alpha-cristobalite SiO2, Pd substituting for Si (PdSi), 1 in 8; DFT-HSE06 (remark: doubtful); calculated maximum gap around the Fermi energy 2.209 eV [observed: undoped SiO2 (phase not stated): band gap = 9.0 eV (300 K)]
Ge3SeTe2 (P3m1), P substituting for Se (PSe), 1 in 4; DFT-PBEsol; calculated maximum gap around the Fermi energy 0.209 eV; calculated highest occupied to lowest unoccupied eigenvalue gap 0.000 eV
GdSI, sheet; DFT-r2SCAN; calculated maximum gap around the Fermi energy 2.722 eV; calculated highest occupied to lowest unoccupied eigenvalue gap 2.722 eV
Bi3Te2S (P-3m1), Mg substituting for Bi (next to 6 Te), 1 in 18; DFT-HSE06; calculated maximum gap around the Fermi energy 0.264 eV; calculated highest occupied to lowest unoccupied eigenvalue gap 0.000 eV
NaSrLaBr6 (sodium strontium lanthanum bromide) (P3), neutral native La interstitial (La_i), 27-atom cell; DFT-PBEsol; calculated maximum gap around the Fermi energy 3.235 eV; calculated highest occupied to lowest unoccupied eigenvalue gap 0.044 eV
MgMnBi2S4Br2 (C2/m); BEEF-vdW (remark: not the ground state); calculated maximum gap around the Fermi energy 1.217 eV; calculated highest occupied to lowest unoccupied eigenvalue gap 1.217 eV
RbKSe5 (rubidium potassium selenide) (Cm); DFT-HSE06; calculated maximum gap around the Fermi energy 1.544 eV; calculated highest occupied to lowest unoccupied eigenvalue gap 1.544 eV
Ca2Nb2O7 (Fd-3m), In substituting for Ca, 1 in 8; AM05; calculated maximum gap around the Fermi energy 2.127 eV; calculated highest occupied to lowest unoccupied eigenvalue gap 0.000 eV [observed: undoped Ca2Nb2O7 (phase not stated): band gap = 4.3 eV (powder)]
K2TiS3 (potassium titanium sulfide) (C2/c), neutral S vacancy (VS) (3-fold site), 24-atom cell; B3PW91; calculated maximum gap around the Fermi energy 2.029 eV; calculated highest occupied to lowest unoccupied eigenvalue gap 1.129 eV
orthorhombic AgCNS, Mg substituting for Ag (MgAg), 1 in 8; DFT-HSE06 (remark: doubtful); calculated maximum gap around the Fermi energy 1.230 eV [observed: AgCNS (C2/c): band gap = 3.4 eV (powder, nanostructure, diffuse reflectance)]
GaAl5As5Sb (P3m1), Se substituting for Sb, 1 in 4; DFT-HSE06; calculated maximum gap around the Fermi energy 1.352 eV; calculated highest occupied to lowest unoccupied eigenvalue gap 0.000 eV
4H-SnS2, Sc substituting for Sn (ScSn), 1 in 8; rVV10; calculated maximum gap around the Fermi energy 0.471 eV; calculated highest occupied to lowest unoccupied eigenvalue gap 0.000 eV [observed: undoped SnS2 (4-layer polytype, P63mc): band gap = 2.22 eV (optical absorption)]
MgSnC2O6 (R-3), neutral O vacancy (VO), 40-atom cell; DFT-HSE06; calculated maximum gap around the Fermi energy 3.804 eV; calculated highest occupied to lowest unoccupied eigenvalue gap 3.804 eV
K2YSbTe4 (P2/m), neutral Y vacancy (VY), 32-atom cell; sX-LDA; calculated maximum gap around the Fermi energy 1.236 eV; calculated highest occupied to lowest unoccupied eigenvalue gap 0.000 eV; largest local spin magnetic moment μ_spin 0.297 μ_B
Ca4IrO6 (calcium iridium oxide) (R-3c), Ag substituting for Ir (AgIr), 1 in 4; DFT-HSE06 (remark: doubtful); calculated maximum gap around the Fermi energy 2.032 eV; total spin magnetic moment of the cell 6 μ_B
Ba2LaTaO6 (barium lanthanum tantalum oxide) (C2/m), vanadium substituting for Ta, 1 in 4; DD-r²SCANH; calculated maximum gap around the Fermi energy 4.354 eV; calculated highest occupied to lowest unoccupied eigenvalue gap 4.354 eV
Si5C7 (Pm), Sn substituting for Si (site 5 of 5), 1 in 20; DFT-HSE06; calculated maximum gap around the Fermi energy 1.372 eV; calculated highest occupied to lowest unoccupied eigenvalue gap 1.372 eV
CsKAgSb (cesium potassium silver antimonide) (P21/m), Si substituting for Sb (SiSb), 1 in 8; B1WC; calculated maximum gap around the Fermi energy 1.261 eV; calculated highest occupied to lowest unoccupied eigenvalue gap 1.261 eV; total spin magnetic moment of the cell 1 μ_B; largest local spin magnetic moment μ_spin 0.172 μ_B
InGa3Al2N6 (indium gallium aluminum nitride) (P31m), P substituting for N (PN) (next to 1 Al and 3 Ga), 1 in 18; DFT-r2SCAN; calculated maximum gap around the Fermi energy 2.040 eV; calculated highest occupied to lowest unoccupied eigenvalue gap 2.040 eV
Ga4Al3P3As4 (Cm), Be substituting for Al (next to 2 As and 2 P), 1 in 6; DFT (LDA); calculated maximum gap around the Fermi energy 1.185 eV; calculated highest occupied to lowest unoccupied eigenvalue gap 0.000 eV
Ag4HgGe2S7 (Cc), Zn substituting for Ag (site 4 of 4), 1 in 8; DFT-PBEsol; calculated maximum gap around the Fermi energy 0.345 eV; calculated highest occupied to lowest unoccupied eigenvalue gap 0.000 eV
CdHg2S3 (cadmium mercury sulfide) (Cmc21); DFT-HSE06; calculated maximum gap around the Fermi energy 1.007 eV; calculated highest occupied to lowest unoccupied eigenvalue gap 1.007 eV
ZnN6 (zinc nitride) (C2), P substituting for Zn (PZn), 12.5% P; DD-PBE0; calculated maximum gap around the Fermi energy 3.299 eV; calculated highest occupied to lowest unoccupied eigenvalue gap 3.299 eV; total spin magnetic moment of the cell 1 μ_B; largest local spin magnetic moment μ_spin 0.220 μ_B
ZrGeO4 (I41/a); B3LYP; calculated maximum gap around the Fermi energy 5.945 eV; calculated highest occupied to lowest unoccupied eigenvalue gap 5.945 eV
InSiTe3 (P-31m), Rh substituting for In (RhIn), 1 in 6; DFT (LDA); calculated maximum gap around the Fermi energy 0.386 eV; calculated highest occupied to lowest unoccupied eigenvalue gap 0.386 eV
wurtzite BN; PBE0-1/3; calculated maximum gap around the Fermi energy 7.994 eV; calculated highest occupied to lowest unoccupied eigenvalue gap 7.994 eV [observed: BN (hexagonal, P63/mmc): band gap = 5.97 eV (single crystal)]
In2Te5 (indium telluride) (P1); rVV10; calculated maximum gap around the Fermi energy 0.592 eV; calculated highest occupied to lowest unoccupied eigenvalue gap 0.592 eV
Ga2AsSb (Pmn21), Fe substituting for Ga (FeGa) (next to 1 As and 3 Sb), 1 in 16; r²SCAN50 (remark: doubtful: the run may have ended in a false, metastable or unconverged electronic or spin state); calculated maximum gap around the Fermi energy 2.082 eV; calculated highest occupied to lowest unoccupied eigenvalue gap 2.082 eV; total spin magnetic moment of the cell 1 μ_B; largest local spin magnetic moment μ_spin 2.687 μ_B [observed: undoped GaAs0.5Sb0.5 (alloy, F-43m): band gap = 0.81 eV]
SiC (P3m1); DD-r²SCANH; calculated maximum gap around the Fermi energy 2.972 eV; calculated highest occupied to lowest unoccupied eigenvalue gap 2.972 eV [observed: SiC (6H): band gap = 3.02 eV (below 5 K)]
CdZn3STe3 (Pmm2), Bi substituting for Te (next to 2 Cd and 2 Zn), 1 in 12; DFT-HSE06; calculated maximum gap around the Fermi energy 0.418 eV; calculated highest occupied to lowest unoccupied eigenvalue gap 0.418 eV; total spin magnetic moment of the cell 1 μ_B; largest local spin magnetic moment μ_spin 0.259 μ_B
Cd2Zn5S7 (cadmium zinc sulfide) (R3m); DFT-HSE06; calculated maximum gap around the Fermi energy 2.591 eV; calculated highest occupied to lowest unoccupied eigenvalue gap 2.591 eV
H4CoO2Br2 (C2/m); DFT-HSE06 (remark: doubtful); calculated maximum gap around the Fermi energy 3.998 eV